KAu4Sn6 (Fddd): calculated and measured properties

Volume
- calculated, r²SCAN: 24.68 Å³/atom
- measured: 23.98 Å³/atom (293 K, diffraction)